First-principles data

Within r2SCAN, rock-salt BaO (Fm-3m) is found to have a calculated bandgap of 2.38 eV. Experiment gives it a band gap of 3.95 eV.

Within HSE06, SrPtCu4 (P-6m2) is found to have a calculated bandgap of 0.00 eV.